Simulation summary

We ran rVV10 on Sb<sub>2</sub>AsS<sub>2</sub> (C2/m, #12) (under 3 GPa pressure) and found that its mean atomic volume is 23.8 Å^3/atom. Experiment gives Sb2AsS2 (C2/m) at ambient pressure a volume of 24.04 Å³/atom (diffraction). When Al<sub>2</sub>B<sub>3</sub>N<sub>5</sub> (R3m, #160) (-1.5% isotropic strain within the (0001) plane) is calculated with DFT-HSE06, the calculated band-gap energy is 3.81 eV. We ran revPBE0 on HgPb<sub>4</sub>S<sub>5</sub> (R-3m, #166) and found that its calculated E<sub>g</sub>^dir is 1.684 eV. We ran SevenNet-0 (machine-learned potential) on Zr<sub>2</sub>Hf<sub>2</sub>CN<sub>3</sub> (P-3m1, #164) and found that its formation enthalpy is -1.50 eV per atom. When CoGeN<sub>2</sub> (P6<sub>3</sub>/mmc, #194) is calculated with PET-OMat-S (machine-learned potential), the formation enthalpy is 0.39 eV per atom. We ran PET-OMat-S (machine-learned potential) on Sn<sub>3</sub>Au<sub>2</sub>Sc<sub>3</sub> (P-62m, #189) and found that its elastic constant C<sub>44</sub> is 47.19 GPa, its isotropic Poisson ratio (VRH) is 0.297, its polycrystalline P-wave velocity is 3.969 km/s, its polycrystalline shear wave velocity is 2.132 km/s and its θ<sub>D</sub>^el is 254.0 K. When sinoite (Si<sub>2</sub>N<sub>2</sub>O) (+1.12% [001]/[100] shear strain) is calculated with DFT-HSE06, the calculated band-gap energy is 6.58 eV. We ran BEEF-vdW on SnRbH<sub>2</sub> (C2, #5) (remark: doubtful) and found that its m<sub>h</sub>* (harmonic average over directions) is 1.372 m_0. We ran TASK on CdMgSSe (P3m1, #156) and found that its m<sub>h</sub>* (harmonic average over directions) is 0.626 m_0. We ran DFT (LDA) on CaSrBa<sub>2</sub> (Pmmm, #47) and found that its minimum optical phonon frequency ω<sub>min</sub> at the Γ point (imaginary modes negative) is 45.88 1/cm. We ran DFT (LDA) on ZnRh<sub>2</sub>Cu (I-4m2, #119) and found that its DOS within ~0.2 eV of E<sub>F</sub> is 1.254 states/eV per atom, its average band velocity magnitude at E<sub>F</sub> is 1.940 10⁵ m/s and its maximum atom-resolved spin moment is 0.000 μ_B. We ran DFT-PBEsol on Ga2Al3P3As2 (R3m) (+0.5% biaxial strain in the (0001) plane) (remark: without LO-TO splitting) and found that its highest optical phonon frequency at Γ is 443 1/cm.